Computed values

- rhombohedral CoTiF6 (R-3): r2SCAN+U crystallographic density D_x 3.50 g/cm³, E_hull (compound itself excluded from the hull) -47 meV per atom
- orthorhombic SrPd2AuAl2 (Cmmm): r2SCAN crystallographic density D_x 7.97 g/cm³, DOS(E_F) 0.433 per eV per atom
- monoclinic RbBeAs (C2/m): r2SCAN+rVV10 crystallographic density D_x 3.61 g/cm³, crystal binding energy relative to isolated atoms 3.15 eV per atom
- monoclinic Ta2Te3 (C2/m), treated as non-magnetic: r2SCAN+rVV10 formation enthalpy -0.42 eV per atom
- tetragonal YPdCdGe2 (I-4m2): r2SCAN net magnetic moment μ 0.00 μB per atom
- monoclinic KAuBr4 (C2/c): r2SCAN+rVV10 formation enthalpy -0.83 eV per atom [observed: KAuBr4 (P21/c): formation enthalpy = -486.1 kJ/mol (isoperibol solution calorimetry)]
- hexagonal Ti9Be8Si4Te3 (P-62m): r2SCAN compression modulus 122 GPa
- tetragonal rubidium indium diselenide (I-42d): r2SCANh net magnetic moment μ 0.00 μB per atom
- CsCuSe4 (P-1): r2SCAN crystallographic density D_x 4.50 g/cm³, E_hull (compound itself excluded from the hull) 9 meV per atom, crystal binding energy relative to isolated atoms 2.95 eV per atom
- cubic K2SnIrO6 (Fm-3m): r2SCAN crystallographic density D_x 6.41 g/cm³, E_hull (compound itself excluded from the hull) 80 meV per atom, crystal binding energy relative to isolated atoms 4.30 eV per atom
- tetragonal BaMgTe2 (I4/mcm): r2SCAN+rVV10 theoretical bandgap energy 1.57 eV
- tetragonal La5ScSb3 (I4/mmm): r2SCAN maximum local magnetic moment 0.64 μB, saturation magnetic polarisation J_s 0.09 T, magnitude of the spin polarization at the Fermi level 1 %, energy advantage of parallel spin alignment over the best alternative arrangement 1 meV per magnetic atom
- Cs2PtAs2 (P21/c): r2SCAN net magnetic moment μ 0.00 μB per atom
- orthorhombic ScNiSi2 (Cmcm): PBE crystallographic density D_x 4.43 g/cm³, E_hull (compound itself excluded from the hull) 0 meV per atom, crystal binding energy relative to isolated atoms 5.24 eV per atom, DOS(E_F) 0.40 per eV per atom
- CsLiHg2Br6 (C2/m): a fit to the RPA's screening (on r2SCAN's bands) screening parameter 1.20 Å⁻¹
- tetragonal KYBe4N4 (I4/mcm), temperature: 1600: PET-MAD, by classical dynamics mean linear thermal expansion coefficient from 300 to 1600 K by molecular dynamics with a universal interatomic potential 17.9 10⁻⁶/K
- hexagonal tantalum oxide dichloride (P6/mmm): HSE06 theoretical bandgap energy 1.46 eV
- monoclinic NaY2FeO6 (P21/c): PBE crystallographic density D_x 4.99 g/cm³, E_hull (compound itself excluded from the hull) 36 meV per atom, crystal binding energy relative to isolated atoms 5.74 eV per atom
- monoclinic tungsten dioxydibromide (Cc): vdW-DF3-opt2 area-normalized exfoliation energy 13.6 meV/Å^2
- orthorhombic cesium lead bromide: PBE cell volume per atom 41.9 A^3/atom [observed: volume = 39.66 Å³/atom (293 K, diffraction)]
- hexagonal KSnBi (P63mc): r2SCAN+rVV10 net magnetic moment μ 0.00 μB per atom
- Cr2F7 (Imma): r2SCAN+U maximum local magnetic moment 2.40 μB
- Gd2LuFeO6 (Cmc21): r2SCAN formation enthalpy -3.25 eV per atom
- K3VO4 (P21/m): r2SCAN net magnetic moment μ 0.00 μB per atom
- tetragonal Tl2HgHfSe4 (I-42m): r2SCAN+rVV10 formation enthalpy -0.77 eV per atom
- orthorhombic Sr5Cr4O9 (Amm2): r2SCAN+U net magnetic moment μ 0.00 μB per atom
- hexagonal NpPdAs (P63/mmc): r2SCAN cell volume per atom 21.1 A^3/atom
- CePt4In (F-43m): PBEsol log₁₀ T_Kondo (in K) 3.3, empty-shell (4f⁰) fraction of cerium in the Kondo model 26 %, mean 4f hybridization function Δ(E) between E_F − 3 eV and E_F 164 meV
- K2LiCoF6 (C2/m): r2SCAN+U crystallographic density D_x 3.30 g/cm³, E_hull (compound itself excluded from the hull) 14 meV per atom
- cubic Sm2RhAu (Fm-3m): PBE formation enthalpy -0.74 eV per atom
- CsZnBrCl3 (P1): r2SCAN cell volume per atom 35.7 A^3/atom
- cubic vanadium monoxide (Pm-3m): PBE compression modulus 258 GPa